formula & symmetry & case & functional & remark & result & observed \\
\hline
B2 MgAg & - & - & vdW-DF-C09 & - & cell volume per atom 17.8 Å^3/atom & volume 16.85 Å³/atom (diffraction) \\
Bi1 La2 & I4/mmm, no. 139 & - & PBEsol & - & calculated bandgap energy 0.00 eV & - \\
Mo1 P3 Ta1 Ti1 & P3m1, no. 156 & - & PET-OMat-S (machine-learned potential) & - & Hill shear modulus 109.2 GPa; isotropic Young's modulus in the Voigt–Reuss–Hill (VRH) scheme 270.8 GPa; c11 251.8 GPa; c12 94.42 GPa; c13 132.7 GPa; c33 388.2 GPa & - \\
Mg1 Pd3 & I4/mmm, no. 139 & - & PBEsol & - & formation energy -0.45 eV/atom & - \\
C1 N1 Ti2 & R-3m, no. 166 & - & PET-OMat-S (machine-learned potential) & - & cell volume per atom 9.9 Å^3/atom & - \\
face-centered cubic Pt & - & +1.5% uniaxial strain along [110] & AM05+SOC & - & N(E) within ~0.2 eV of EF 1.574 states/eV per atom; Fermi velocity averaged over the Fermi surface 4.102 10⁵ m/s; strain-induced change in total energy 1.639 meV per atom; uniaxial stress (tension positive) 2.312 GPa & - \\
zinc-blende BP & F-43m & -3% uniaxial strain along [111], other dimensions held & PBEsol & - & mean distance to the closest neighbouring atom 1.915 Å; minimum first-shell distance around B 1.915 Å; largest B–ligand distance in the first coordination shell 1.944 Å & - \\
defect chalcopyrite HgGa2Te4 & I-4, no. 82 & - & WC & - & cell volume per atom 32.0 Å^3/atom & - \\
rock-salt SrS & - & - & LDA & - & electron band mass 0.38 m_e & - \\
Mg1 Te1 & Cmc21, no. 36 & - & PET-OMAD-S (machine-learned potential) & - & Hill shear modulus 11.45 GPa; isotropic Young's modulus in the Voigt–Reuss–Hill (VRH) scheme 31.09 GPa; VRH Poisson's ratio 0.357; aggregate compressional wave velocity VP 3.694 km s⁻¹; polycrystalline shear wave velocity 1.740 km s⁻¹; Debye temperature from elastic constants 181.1 K & - \\
La1 Ni2 P2 & I4/mmm, no. 139 & - & r2SCAN & - & N(E) within ~0.2 eV of EF 0.386 states/eV per atom; isotropically averaged Drude plasma energy 4.056 eV; free-carrier plasma energy in the ab plane 3.886 eV; c-axis Drude plasma frequency 4.377 eV; ⟨ρλ⟩ (orientational average) 15.39 10⁻¹⁶ Ω m²; resistivity–mean free path product in the basal plane 17.02 10⁻¹⁶ Ω m² & - \\
ScGaPAs & P3m1 & - & PBEsol & without LO-TO splitting & highest phonon wavenumber at q = 0 (without LO–TO splitting) 358 cm-1 & - \\
2H-LiNbS2 & P63/mmc, no. 194 & - & PET-OMAD-S (machine-learned potential) & without LO-TO splitting & highest phonon wavenumber at q = 0 (without LO–TO splitting) 400 cm-1 & - \\
diamond (C) & - & -1.6% biaxial strain in the (001) plane & PBEsol & - & frequency of the lowest Γ-point optical mode (negative values denote imaginary frequencies) 1335 cm-1; lattice thermal conductivity at 300 K, averaged over x, y and z 2682 W/m·K; lattice thermal conductivity perpendicular to the c axis at 300 K 2664 W/m·K; phonon thermal conductivity along the c-axis at 300 K 2717 W/m·K; mean phonon thermal conductivity κph at 300 K, excluding phonon-isotope scattering 3638 W/m·K & unstrained C (Fd-3m): thermal conductivity 2400 W/(m K) (single crystal, 295 K); unstrained C (diamond, Fd-3m): thermal conductivity 2000 W/(m K) (293 K), thermal conductivity 19.5 W/(cm K) (300 K) \\
Na4Mg3ZnAs4 & I-42m & - & LDA & - & polycrystalline shear wave velocity 2.587 km s⁻¹; Debye temperature from elastic constants 309.9 K & - \\
Al3 Ni1 Pt1 Rh1 & P4mm, no. 99 & - & r2SCAN & - & c33 230.6 GPa; c44 114.4 GPa; VRH Poisson's ratio 0.341; aggregate compressional wave velocity VP 5.614 km s⁻¹; polycrystalline shear wave velocity 2.760 km s⁻¹; Debye temperature from elastic constants 391.0 K & - \\